* RbMg4SbBi2 (P4/mmm), on the lattice of CsMg4SbBi2: DFT (PBEsol) wavenumber of the lowest-lying optical phonon at the Brillouin zone centre (negative if imaginary) 39.65 cm-1
* In1 Mg4 Pd2 Sr1 (Immm, no. 71): r2SCAN meta-GGA density of states N(E) averaged over approximately E_F ± 0.4 eV 0.465 states/eV per atom, highest phonon frequency at q = 0 for the cell used in the calculation 280.9 cm-1
* CsGaNH (P3m1): LDA (VWN) calculated energy gap 0.90 eV
* Ba1 Cd1 Cu1 (P-6m2, no. 187): DFT (PBEsol) Debye temperature Θ_D from the average sound velocity 139.5 K
* Ru1 Ti2 V2 (R-3m, no. 166): r2SCAN meta-GGA density of states N(E) averaged over approximately E_F ± 0.2 eV 1.112 states/eV per atom
* Ca4SnAs7 (Cm): HSE06 hybrid DFT calculated energy gap 0.00 eV
* F6 Ni1 V1 (R-3, no. 148): PBEsol+DMFT (remark: not the ground state) largest persistent d-electron local moment in the paramagnet 1.916 μ_B, largest equal-time local magnetic moment of any d shell 1.938 μ_B
* 8H-zinc sulfide (P6_3mc, no. 186), at 6 GPa: DFT (PBEsol) mean atomic volume 18.0 Å³/atom; vs expt.: ZnS (8-layer polytype, P63mc) at ambient pressure: volume = 19.71 Å³/atom (diffraction)
* Ag3 P2 Pt3 Y2 (Fmm2, no. 42): PET-MAD-S 1.6 (machine-learned potential) formation enthalpy -0.67 eV/atom
* Pb1 Se3 Te2 Zn4 (Cm, no. 8), on the lattice of PbCd4Te2Se3: DFT (PBEsol) wavenumber of the lowest-lying optical phonon at the Brillouin zone centre (negative if imaginary) 35.35 cm-1, mean electronic dielectric constant ε_∞ 8.934, static refractive index n(0) averaged over directions 2.989
* Al1 As4 Ga5 P2 (R3, no. 146), +3.6% uniaxial strain along [1-100]: SevenNet-0 (machine-learned potential) mean atomic volume 23.0 Å³/atom
* C1 Hf2 Si1 (Pmn2_1, no. 31): DFT (PBEsol) density of states N(E) averaged over approximately E_F ± 0.2 eV 0.444 states/eV per atom, Voigt–Reuss–Hill shear modulus 61.04 GPa, VRH-averaged elastic modulus E 141.3 GPa, ν_H 0.157, longitudinal sound speed in the polycrystalline material 3.754 km s⁻¹, S-wave velocity of the polycrystalline material 2.394 km s⁻¹
* Au1 La1 S2 (R-3m, no. 166): HSE06 hybrid DFT calculated energy gap 3.20 eV
* CuPN2 (I-42d), -3.6% uniaxial strain along [001]: DFT-LDA strain energy 8.667 meV atom⁻¹, uniaxial stress (tension positive) -7.951 GPa
* Sc2Ag2AlGa (Amm2): r²SCAN+rVV10 density of states N(E) averaged over approximately E_F ± 0.4 eV 0.603 states/eV per atom
* SrPbP (P4/nmm): PET-MAD-S 1.6 (machine-learned potential) mean atomic volume 30.2 Å³/atom
* Al4 As2 N1 P1 (P-42m, no. 111), -2% biaxial strain in the (001) plane: PET-MAD-S 1.6 (machine-learned potential) mean atomic volume 18.0 Å³/atom
* SrCd2F6 (P-31m): r2SCAN meta-GGA electron effective mass m* 0.55 m_0
* Mo2 V3 (R-3m, no. 166), at 3 GPa: PET-OMat-S (machine-learned potential) mean atomic volume 14.1 Å³/atom
* Br6 Cu2 Th1 (P-31m, no. 162): rVV10 wavenumber of the lowest-lying optical phonon at the Brillouin zone centre (negative if imaginary) -34.14 cm-1
* Al2 Ga3 In1 P6 (Pmm2, no. 25): DFT (PBEsol) (remark: doubtful) static k value 12.2
* FePt (iron platinum) (P4/nmm, no. 129): HSE06 hybrid DFT (remark: doubtful: it relaxed to a cell whose proportions differ from the given one's by over 8%) mean atomic volume 14.1 Å³/atom; vs expt.: FePt (P4/mmm): volume = 13.70 Å³/atom (diffraction)
* In1 Ir1 O4 (P2_1/c, no. 14): DFT (PBEsol) mean atomic volume 11.7 Å³/atom
* RbBaAs (F-43m), on the lattice of RbBaP: r²SCAN+rVV10 calculated energy gap 1.16 eV